Calculated properties

| Formula | Symmetry | Functional | Result | expt. |
|---|---|---|---|---|
| SnSe (tin selenide) | No. 166 | r2SCAN+rVV10 | atomic volume 29.1 Å^3/atom | SnSe (Fm-3m): volume = 27.27 Å³/atom (diffraction) |
| Be2Ge2As3P | No. 5 | r2SCAN | theoretical minimum direct energy gap 1.36 eV | - |
| SiO2 | No. 86 | r2SCAN | atomic volume 10.3 Å^3/atom | SiO2 (P3221): volume = 12.55 Å³/atom (diffraction) |
| Sr2Mg4InGa2AlN8 | P2/m | r2SCAN | enthalpy of formation -0.87 eV per atom | - |
| ThHfSnO6 (thorium hafnium tin oxide) | No. 33 | r2SCAN | calculated density 8.73 g/cm3; formation energy ΔE_cp relative to the most competing phases 48 meV atom⁻¹; cohesion energy 6.86 eV per atom | - |
| CaMnO3 | Pnma | r2SCAN+U | max. atomic moment 2.53 μ_B; saturation magnetization 0.00 T; energy change from FM to the most stable non-FM ordering -20 meV per magnetic atom | ordered moment = 2.6 μB (perovskite, for Mn, neutron diffraction) |
| IrPt2TeSe5 | No. 10 | r2SCAN | enthalpy of formation -0.41 eV per atom | - |
| ZnAl3ZrN5 (zinc aluminum zirconium nitride) | No. 160 | r2SCAN | B_0 202 GPa | - |